Computed values

Ti2Mg (P63/mmc), on the lattice of Ti2Ga / DFT (PBE) (remark: doubtful) / highest spin magnetic moment among all atomic sites 0.247 Bohr magnetons
ordered Sr0.25Ca0.75F2 (Pm-3m) / PET-OMAD-S (machine-learned potential) / Voigt–Reuss–Hill shear modulus 41.13 GPa / E_VRH 105.9 GPa / Γ-point frequency of the computational cell's topmost phonon branch 388.4 cm-1 / ΔE_mix vs. Fm-3m CaF2 and Fm-3m SrF2 11.08 meV atom⁻¹ / Poisson's ratio from the Hill-averaged bulk and shear moduli 0.287 / isotropic aggregate V_P 6.205 km s⁻¹
ordered Sn0.375Si0.625 (P-4m2) / GFN1-xTB (tight binding) / cell volume per atom 26 Å³/atom
HfNiGe (F-43m) / PET-OMat-S (machine-learned potential) / bulk modulus B 142 GPa
Au (Fm-3m) / DFT (r2SCAN) / electronic DOS in a window of about ±0.2 eV centered on the Fermi energy 0.270 states/eV per atom / average electron speed at the Fermi level 14.26 10⁵ m/s / Voigt–Reuss–Hill shear modulus 18.38 GPa / E_VRH 53.02 GPa / elastic tensor component C11 168.8 GPa / elastic tensor component C12 147.1 GPa; vs lab value: shear modulus 27 GPa (polycrystal, pure, annealed), Young's modulus 80 GPa (fcc, 293 K), C11 187 GPa (single crystal, 298 K), C12 162.98 GPa (single crystal, 296.5 K)
rocksalt YS (Fm-3m) / DFT (PBEsol) (remark: doubtful) / electrical resistivity at 300 K 20 μΩ-cm
RuCu (P-6m2) / PET-OMAD-S (machine-learned potential) / elastic tensor component C44 73.16 GPa / Poisson's ratio from the Hill-averaged bulk and shear moduli 0.356 / isotropic aggregate V_P 5.460 km s⁻¹ / shear sound speed (polycrystalline) 2.583 km s⁻¹ / Debye temperature Θ_D from the average sound velocity 371.5 K
γ-TiCu (P4/nmm), +3% biaxial strain in the (001) plane / DFT (PBE) / cell volume per atom 15 Å³/atom; vs lab value: unstrained TiCu (P4/nmm): volume 14.22 Å³/atom (diffraction)